Within vdW-DF2, a Zn<sub>Al</sub> center (site 2 of 4) in Al<sub>7</sub>P<sub>3</sub>As<sub>4</sub> (C2, monoclinic) (site fraction 1/14) (remark: doubtful: it includes the strain energy of another functional's geometry) is found to have a substitution energy of 1.60 eV.
An O<sub>i</sub><sup>0</sup> center in ordered Na<sub>0.5</sub>Li<sub>1.5</sub>S (Fd-3m, cubic) (24-site supercell) was studied in LDA, where its total magnetization of the cell equals 2 Bohr magnetons and its largest atomic spin magnetic moment equals 0.310 Bohr magnetons.
A sheet of BN (Fmm2) (3 layers) was studied in rev-vdW-DF2, where its cleavage energy equals 0.37 J/m^2.
A Cd<sub>Pb</sub> center (8-fold site) in shandite Ni<sub>3</sub>Pb<sub>2</sub>S<sub>2</sub> (site fraction 1/8) was studied in PET-MAD-S 1.6 (machine-learned potential), where its substitution energy equals -0.03 eV.
B19 WIr was studied in PBEsol, where its average DOS within approximately ±0.2 eV of the Fermi level equals 0.612 states/eV per atom and its avg. Fermi velocity v<sub>F</sub> equals 5.522 10⁵ m/s.
PdSe<sub>2</sub>(001) surface (Pa-3, cubic) (6.3 Å slab) was studied in PBEsol, where its work function φ equals 5.05 eV. In experiments on PdSe2 (puckered pentagonal layered, Pbca), the work function is 4.88 eV (film, 20 layers, Kelvin probe force microscopy).
Within r2SCAN, a Ge<sub>P</sub> center in B<sub>3</sub>N<sub>2</sub>P (P3m1, trigonal) (site fraction 1/4) is found to have an average DOS within approximately ±0.4 eV of the Fermi level of 0.061 states/eV per atom.
Within revPBE+D3, rock salt BaS(110) surface (Fm-3m, cubic) (15.7 Å slab) is found to have a surface energy of 0.86 J/m^2.
Within PBEsol, ordered In<sub>0.5</sub>Ga<sub>0.5</sub>Se<sub>0.5</sub>Te<sub>0.5</sub> (C2, monoclinic) is found to have a m<sub>h</sub>* (harmonic average over directions) of 0.436 m_e.
Within PBEsol, the (001) surface of B20 MnSi (P213) (9.0 Å film) is found to have a work function φ of 4.32 eV.
Within PBEsol, K<sub>2</sub>HgO<sub>2</sub> (I4/mmm, tetragonal) is found to have an average volume per atom of 21.1 Å^3/atom. When K2HgO2 (I4/mmm) is measured, the volume is 21.47 Å³/atom (diffraction).
Li<sub>2</sub>BiSbO<sub>6</sub> (Amm2, orthorhombic) was studied in r²SCANh, where its calculated electronic band gap equals 1.69 eV.
CuAu-ordered Al<sub>0.5</sub>Ga<sub>0.5</sub>As (P-4m2, tetragonal) was studied in r²SCAN+D3(BJ), where its alloy formation enthalpy from the F-43m parent compounds GaAs and AlAs equals 3.564 meV per atom.
Within PBE, fcc Al(111) surface (18.7 Å slab) is found to have a surface energy of 0.83 J/m^2. Experimentally, Al (Fm-3m) has a mean surface energy of 0.98 J/m² (solid-vapor surface).
Within MACE-MPA-0 (machine-learned potential), Ge<sub>5</sub>Sn(11-20) surface (P3m1, trigonal) (H-terminated 6.2 Å slab) is found to have an E<sub>surf</sub> with the bulk solid and H<sub>2</sub> molecules as reference states of 0.338 J/m^2.
Within LDA, delta-WN(11-20) surface (7.2 Å slab) (remark: doubtful: it includes the strain energy of another functional's geometry) is found to have a surface energy of 2.43 J/m^2.
rutile SnO<sub>2</sub>(100) surface (4.8 Å slab) was studied in HSE06, where its calculated electronic band gap equals 3.29 eV. In experiments on bulk SnO2 (rutile, P42/mnm), the band gap is 3.54 eV (298 K, direct).
Within SevenNet-l3i5 (machine-learned potential), PdIn(110) surface (Pm-3m, cubic) (13.8 Å slab) is found to have a surface energy of 0.52 J/m^2.
The (11-20) surface of TiAl (P-6m2) (5.8 Å film) was studied in PBEsol, where its average DOS within approximately ±0.2 eV of the Fermi level equals 0.693 states/eV per atom.
Within r²SCAN+D3(BJ), LaGa<sub>2</sub> (P6/mmm, hexagonal) is found to have an average DOS within approximately ±0.2 eV of the Fermi level of 0.455 states/eV per atom and an avg. Fermi velocity v<sub>F</sub> of 5.314 10⁵ m/s.
Within PBE, a Vac<sub>Ga</sub><sup>0</sup> center (site 2 of 2) in Ga<sub>2</sub>AlN<sub>3</sub> (P6<sub>3</sub>mc, hexagonal) (48-site supercell) is found to have a mean outward NN displacement Δr around the defect of 0.182 Å and a maximum host-atom displacement of 0.227 Å.
wurtzite MgO (P63mc) was studied in PBEsol, where its unit cell dimension a equals 3.301 Å, its lattice constant c equals 5.016 Å, its crystallographic density D<sub>x</sub> equals 2.828 g/cm3, its ⟨d<sub>NN</sub>⟩ equals 1.974 Å and its shortest interatomic distance equals 1.974 Å. In the lab, MgO (periclase, Fm-3m) shows a density of 3.6 g/cm³ (specific gravity).
PbTl2GeTe2 (R3m) was studied in PBE+D3(BJ), where its unit cell dimension a equals 4.480 Å, its lattice constant c equals 36.74 Å, its crystallographic density D<sub>x</sub> equals 7.362 g/cm3, its ⟨d<sub>NN</sub>⟩ equals 2.831 Å and its avg. interlayer spacing equals 12.25 Å.
RbAu(110) surface (Pm-3m, cubic) (8.9 Å slab) was studied in vdW-DF-C09, where its ionisation energy equals 3.23 eV.
Within HSE06@PBE, the (111) surface of fluorite CdF2 (Fm-3m) (19.0 Å film) is found to have a calculated smallest direct gap of 5.310 eV. In the lab, bulk CdF2 (Fm-3m) shows a smallest direct gap of 8.4 eV.
Within r2SCAN, a Vac<sub>Zr</sub><sup>0</sup> center in gamma-CuTi-type ZrAg (32-site supercell) is found to have an average DOS within approximately ±0.4 eV of the Fermi level of 0.586 states/eV per atom.
A Sb<sub>Zr</sub> center in BaZrO<sub>3</sub> (I4/mcm, tetragonal) (site fraction 1/6) was studied in r2SCAN, where its substitution energy equals 7.78 eV.
Within PBE, CaFe<sub>2</sub>PAs(100) surface (I4mm, tetragonal) (5.9 Å slab) (remark: doubtful) is found to have a surface energy of 1.63 J/m^2.
The (110) surface of YPbPS (P4/mmm) (11.5 Å film) was studied in PBEsol, where its ⟨d<sub>NN</sub>⟩ equals 2.786 Å, its geometric slab thickness excluding atomic radii equals 8.726 Å and its shortest interatomic distance equals 2.679 Å.
ordered HfSn<sub>0.5</sub>Si<sub>0.5</sub>O<sub>4</sub> (I-4m2, tetragonal) was studied in PBEsol (remark: doubtful), where its m<sub>h</sub>* (harmonic average over directions) equals 3.798 m_e.
Within PBE, TiPdGe(10-10) surface (P-62m, hexagonal) (3.8 Å slab) is found to have an average DOS within approximately ±0.2 eV of the Fermi level of 1.314 states/eV per atom.
ZrTiNbN<sub>3</sub>(010) surface (Imm2, orthorhombic) (4.4 Å slab) was studied in PBE, where its surface energy equals 1.25 J/m^2.